1. (001)-oriented B1 PbTe surface, t_film = 16.1 Å: PBEsol E_vac − E_VBM 4.58 eV [observed: PbTe (Fm-3m): ionisation energy = 5 eV (sum of gap and electron affinity)]
2. B4P3N (space group Cm): MACE-MPA-0 (machine-learned potential) ΔHf -0.26 eV per atom
3. (11-20)-oriented ordered In0.5Al0.5Sb surface (space group R3m), t_film = 9.0 Å: HSE06@PBE E_vac − E_VBM 4.99 eV
4. ordered InSe0.5S0.5 (space group R3m), free-standing 2D crystal, 1 monolayer: HSE06@PBE (remark: doubtful) E_vac − E_VBM 6.80 eV
5. Ga4AlP5 (space group R3m), (11-20) surface, 7.7 Å film: HSE03 conduction band minimum below the vacuum level 4.08 eV
6. Cs3RbBr2I2 (space group R-3m), v_I^{0}, 32-atom supercell, elemental reference states: LDA defect formation enthalpy ΔHf 4.86 eV
7. ZrMoS4 (space group P-6m2), v_S^{0} (next to 3 Mo), 24-atom simulation cell: LAK (remark: doubtful) electronic density of states near the Fermi level (within about 0.4 eV) 0.293 states/eV per atom
8. C54 TiSi2 (space group Fddd): PBEsol mean atomic volume 13.8 Å³ per atom [observed: volume = 14.14 Å³/atom (diffraction)]
9. In3AsSb2 (space group P3m1), neutral Sb-on-As antisite, 24-atom cell, from the pure elements: PBEsol defect formation enthalpy ΔHf 0.14 eV
10. scheelite-type HfGeO4, F_O, on 1 of 16 sublattice sites: PBEsol ΔE_sub 1.47 eV
11. Cs2SiF6 (space group Fm-3m), Cu_i^{0}, 36-atom simulation cell: WC total spin moment per cell 1 μB, maximum atom-resolved spin moment 0.259 μB
12. CuAu-I Ga0.5Al0.5As, Ge_As, on 1 of 16 sublattice sites: PBEsol (remark: doubtful: it includes the strain energy of another functional's geometry) ΔE_sub 1.42 eV